Simulation summary

PBEsol run on Zn4Se2STe [Pm], (010) in-plane biaxial strain of +1.5%, no out-of-plane cell relaxation finished: direction-averaged hole mass mh (harmonic mean) = 0.219 m₀, strain energy = 3.935 meV atom⁻¹, ⟨σ∥⟩ (tension positive) = 2.115 GPa
PBEsol run on C5Si7 [P3m1], under an applied pressure of 6 GPa finished: calculated bandgap energy = 0.00 eV
HSE06@PBE run on YSb5O12 [R-3m] finished: calculated smallest direct gap = 4.680 eV
SevenNet-0 (machine-learned potential) run on Pt3Ge2 [Cmcm], uniaxial strain ∥ [010]: -2.4% finished: strain energy = 3.198 meV atom⁻¹, uniaxial stress (+ tensile, − compressive) = -2.564 GPa
PBEsol run on NaScTe2 [I4/mcm], under an applied pressure of 1 GPa finished: cell volume per atom = 28.5 Å³ per atom
LDA run on cubic GaSb, ε_biax = -1% in the (001) plane finished: strain energy = 1.560 meV atom⁻¹, ⟨σ∥⟩ (tension positive) = -0.916 GPa
PET-OMat-S (machine-learned potential) run on CuMnSe2 [P3m1] finished: lowest optical phonon frequency at Γ (imaginary shown as negative) = 40.15 cm^-1
HSE06 run on HfGe3O8 [Immm] finished: calculated bandgap energy = 3.56 eV
PBEsol run on Hf2ZrGeO8 [P2/m], -0.5% biaxial strain in the (001) plane finished: cell volume per atom = 11.7 Å³ per atom
SevenNet-l3i5 (machine-learned potential) run on rock-salt BP finished: cell volume per atom = 10.7 Å³ per atom; vs experiment: BP (F-43m): volume = 11.77 Å³/atom (diffraction)
Stillinger-Weber (force field) run on wurtzite GaN (remark: without LO-TO splitting) finished: ω_max(Γ) = 867 cm^-1; vs experiment: highest zone-centre phonon = 692 cm⁻¹ (300 K, inelastic x-ray scattering)
PBE run on Cd6S3Se2Te [P4/mmm], under an applied pressure of 8 GPa finished: cell volume per atom = 21.0 Å³ per atom
PBE run on Li3PS4 [I-42m], under an applied pressure of 5 GPa (remark: doubtful) finished: CBM effective mass = 0.59 m₀
optB88-vdW run on TaMoS3Te [P3m1] finished: mean density of states in a window of roughly ±0.2 eV centred on EF = 0.440 states/eV per atom
HSE06@PBE run on Ba2CaWO6 [Fm-3m], -0.8% biaxial strain in the (001) plane finished: calculated bandgap energy = 4.59 eV; vs experiment: unstrained Ba2CaWO6 (I4/m): band gap = 3.6 eV (powder, diffuse reflectance)
PET-OMAD-S (machine-learned potential) run on CdZn3SSe3 [R3m] finished: stiffness matrix element C44 = 21.51 GPa, Poisson's ratio (Hill) = 0.325, isotropic aggregate VP = 4.261 km s⁻¹, speed of sound (shear waves, polycrystal) = 2.171 km s⁻¹, ΘD (elastic) = 255.0 K
PBEsol run on Hf2ZrMoN4 [P3m1], under an applied pressure of 2.5 GPa finished: lattice parameter a = 3.030 Å, length of lattice vector c = 11.34 Å, ρ = 11.05 g/cm³, mean nearest-neighbour (NN) spacing = 2.229 Å, shortest Zr nearest-neighbour distance = 2.300 Å, largest Zr–ligand distance in the first coordination shell = 2.319 Å
PBE run on HfSnO4 [I41/amd] finished: static dielectric constant ε0 = 29.4
SevenNet-l3i5 (machine-learned potential) run on SnHf2SiO8 [Pmmn] finished: K0 = 211 GPa
PBE+U run on Cs2Mn3PbF12 [R-3m] finished: magnetic moment per atom = 0.72 μ_B/atom
CHGNet 0.3.0 (machine-learned potential) run on BeGa [P-6m2], under an applied pressure of 8 GPa finished: cell volume per atom = 12.1 Å³ per atom
LDA run on GaAl5P6 [Cm], (100) in-plane biaxial strain of +3%, no out-of-plane cell relaxation finished: CBM effective mass = 0.36 m₀
CHGNet 0.3.0 (machine-learned potential) run on μ-phase Ta7Fe6, ε_biax = -0.8% in the (0001) plane finished: cell volume per atom = 14.6 Å³ per atom
HSE06 run on InGaBP3 [P3m1] finished: calculated bandgap energy = 0.88 eV
AM05 run on NaAgTa2O6 [R3], under an applied pressure of 2 GPa finished: CBM effective mass = 0.45 m₀
PBE run on Ba2ZrTiO6 [Pmm2] finished: enthalpy of formation = -3.22 eV atom⁻¹
r²SCAN run on Cu2InAlS4 [P-3m1] finished: CBM effective mass = 0.35 m₀
r²SCAN run on In2Sn2O7 [Fd-3m], under an applied pressure of 6 GPa finished: lattice parameter a = 10.15 Å, ρ = 7.353 g/cm³, mean nearest-neighbour (NN) spacing = 2.072 Å, Sn-site bond length averaged over the 6 nearest neighbours = 2.025 Å
PET-OMAD-S (machine-learned potential) run on columbite TiO2, ε_biax = -1% in the (001) plane finished: cell volume per atom = 10.0 Å³ per atom; vs experiment: unstrained TiO2 (P42/mnm): volume = 10.41 Å³/atom (diffraction)
r²SCAN run on Cs2HfI6 [Fm-3m], ε_biax = +3% in the (110) plane finished: cell volume per atom = 47.8 Å³ per atom; vs experiment: unstrained Cs2HfI6 (Fm-3m): volume = 43.46 Å³/atom (diffraction)
PBEsol run on Sc3GaN4 [R-3m], on the lattice of Sc3InN4 finished: isotropic shear modulus μ (Hill approximation) = 77.66 GPa, E_VRH = 200.0 GPa, stiffness matrix element C11 = 334.2 GPa, stiffness matrix element C12 = 92.56 GPa, stiffness matrix element C13 = 48.60 GPa
PBE run on VS2, two-dimensional crystal, using the WS2 cell parameters finished: ionisation energy = 5.94 eV